Simulation summary

According to HISS, Pb2SeTe (P4/nmm, tetragonal) (+2.4% biaxial strain in the (001) plane) has a calculated band gap of 1.03 eV. In experiments on unstrained PbSe0.5Te0.5 (alloy, Fm-3m), the band gap is 0.3 eV (300 K, optical gap).